First-principles data

Within DD-r2SCANH, Be2SSe (P-4m2) is found to have a calculated band gap of 3.96 eV.
YPtSb (F-43m) (-2.25% uniaxial strain along [111]) was studied in DFT-HSE06, where its calculated band gap equals 0.71 eV. Experimentally, unstrained YPtSb (F-43m) has a band gap of 0.16 eV (high-temperature resistivity).
Within DFT-HSE06, CsAcSeTe (R3m) (-2.4% uniaxial strain along [0001]) is found to have a calculated band gap of 2.73 eV.
CdZnOS (P4/nmm) was studied in PBEsol+SOC, where its calculated band gap equals 0.00 eV.
PtRhCuAl (P42/mmc) was studied in optB88-vdW, where its calculated band gap equals 0.00 eV.
GeSn9 (R3m) (+3% biaxial strain in the (0001) plane) was studied in DFT-r2SCAN, where its calculated band gap equals 0.00 eV.
HfSnO4 (Cmmm) was studied in HISS, where its calculated band gap equals 5.11 eV.
K3VSe4 (I-43m) was studied in DFT-HSE06, where its calculated band gap equals 2.02 eV.
LaLuZrGa2 (I-4m2) (at 8 GPa) was studied in AM05, where its calculated band gap equals 0.00 eV.
HgSbP (R3m) was studied in DFT-PBEsol, where its calculated band gap equals 0.00 eV.
Within DFT (LDA), InAlPSb (P-4m2) is found to have a calculated band gap of 0.20 eV.
Within MS2, GaAl2P2Sb (I-4m2) (+2% biaxial strain in the (001) plane) is found to have a calculated band gap of 1.28 eV.
Within DFT-r2SCAN, Cd2Zn3S2Se3 (Imm2) (+1.5% biaxial strain in the (001) plane) is found to have a calculated band gap of 1.51 eV.
Within DFT-HSE06, Ta5TiC3 (P3m1) is found to have a calculated band gap of 0.00 eV.
Within BEEF-vdW, ZrPtGe (P21/m) is found to have a calculated band gap of 0.00 eV.
Within MGGAC, Au2ZnSiO4 (I-4) is found to have a calculated band gap of 0.00 eV.